We ran PBE on La2SeS2 (Pnma) and found that its volume per atom is 26.2 Å³ per atom.
We ran PBE on FeCo2H2 (P63/mmc) and found that its volume per atom is 7.4 Å³ per atom.
We ran r2SCAN+U on TiNb2O3 (P4/mmm) and found that its volume per atom is 12.1 Å³ per atom.
We ran r2SCAN on Zr3Fe2H8 (Cmmm) and found that its volume per atom is 8.5 Å³ per atom.
We ran r2SCAN+U on NiPtRh2O6 (R3) and found that its volume per atom is 10.6 Å³ per atom.
We ran r2SCAN on LiCu3Se3 (R-3m) and found that its volume per atom is 18.3 Å³ per atom.
We ran r2SCAN on VMnB2 (Pmc21) and found that its volume per atom is 8.8 Å³ per atom.
We ran r2SCAN on AlTiTaO6 (Cm) and found that its volume per atom is 11.0 Å³ per atom.
When UHfN2 (R-3m) is calculated with HSE06, the volume per atom is 13.0 Å³ per atom.
When La2Th5O13 (R-3m) is calculated with r2SCAN, the volume per atom is 15.1 Å³ per atom.
When SrAg3In2 (P6/mmm) is calculated with r2SCAN, the volume per atom is 23.5 Å³ per atom.
We ran r2SCAN on Sr3Mn2As2F4 (R-3m) and found that its volume per atom is 19.4 Å³ per atom.
When Ba12Ni2Sn5 (P-6) is calculated with r2SCAN, the volume per atom is 40.9 Å³ per atom.
When InReO4 (I41/a) is calculated with r2SCAN, the volume per atom is 17.5 Å³ per atom.
We ran r2SCAN+U on ZnMn3O4 (P3m1) and found that its volume per atom is 12.9 Å³ per atom.
When LaAuO3 (C2/m) is calculated with HSE06, the volume per atom is 15.3 Å³ per atom. In experiments on LaAuO3 (Pbcm), the volume is 15.02 Å³/atom (diffraction).